Simulation summary

formula  space group  system  functional  volume [Å³ per atom]  measured
Hf3 S5  P$\bar{1}$  -  r2SCAN+rVV10  20.6  -
Li1 N1 Ni1  P$\bar{6}$m2  -  DFT-PBEsol  12.4  -
Al1 As1 Ge1 O4  P$\bar{1}$  NM calculation  r2SCAN+rVV10  12.2  -
Mn4 Nb3 Si4 Zr1  Pm  -  DFT (r2SCAN)  14.7  -
Ca1 Ge4 In3  P3  -  DFT (r2SCAN)  25.0  -
SnGe2Sb  C2/m  -  r2SCAN+rVV10  25.7  -
C1 Ga8  P2$_1$  -  DFT (r2SCAN)  18.8  -
Mn2C  Pnnm  -  DFT-PBEsol  9.1  -
InGaSb4  Cm  no spin  r2SCAN+rVV10  31.1  -
Sc2O3  Pc  no spin  DFT (r2SCAN)  12.1  Sc2O3 (Ia-3): volume 11.89 Å³/atom (296 K, diffraction)
Ga1 Si1 Ti2  P2$_1$  -  DFT (r2SCAN)  15.5  -
As4 Fe3 Zn3  C2/m  -  r2SCAN+rVV10  15.8  -
Al4 Mn3 Si4 W1  C2  -  DFT (r2SCAN)  13.0  -
Bi1 O6 Pt1 Rh2  Cmmm  -  DFT (r2SCAN)  12.0  -
Ge1 In2 Pd1 Te5  P2$_1$/m  -  r2SCAN+rVV10  30.1  -
ZnTa2O5  I41/amd  -  DFT (r2SCAN)  12.5  -
F3 H1 Mg4 Mn1 O17 P4 V3  P1  -  r2SCAN+U  12.2  -
Ga1 Ge1 In1 Te1  Pmma  -  r2SCAN+rVV10  29.5  -
Ni2 Pd13  P$\bar{1}$  -  DFT (r2SCAN)  14.5  -
Bi2ZrO5  Pnma  -  r2SCAN+rVV10  14.4  -
GeV2O7  P21/c  -  r2SCAN+rVV10  9.8  -
C1 Ga1 Mn2  R$\bar{3}$m  -  DFT (r2SCAN)  11.3  -
Ti2O3  Immm  -  hybrid DFT (HSE06)  11.1  Ti2O3 (R-3c): volume 10.53 Å³/atom (diffraction)
MgZrTe3  P2/m  -  r2SCAN+rVV10  29.2  -
Cu1 Na1 Ni3 O8  P6$_3$/mmc  -  r2SCAN+U  11.9  -
Au1 Cr1 Sn1 Te5  Cmmm  -  r2SCAN+rVV10  26.9  -
Hf1 N5 Sr1 Y3  P2$_1$/m  -  DFT (r2SCAN)  14.6  -
O5 Pt1 Sc1 Tm1  P$\bar{1}$  -  DFT (r2SCAN)  11.7  -
In1 Mg1 N1  R$\bar{3}$m  -  DFT (r2SCAN)  18.0  -
Fe1 Sb1 Zr1  F$\bar{4}$3m  NM calculation  DFT (r2SCAN)  18.9  -
CoHfSnO6  P321  -  r2SCAN+U+rVV10  10.9  -
Ni3 O12 Si4  P$\bar{1}$  -  r2SCAN+U+rVV10  11.3  -